Calculated properties

1. rhombohedral NbKO3 (#160): HSEsol E_form -2.7 eV/atom [lab value: NbKO3 (orthorhombic perovskite, Amm2): formation enthalpy -1336 kJ/mol (powder, 298 K, oxide melt solution calorimetry with thermochemical cycle)]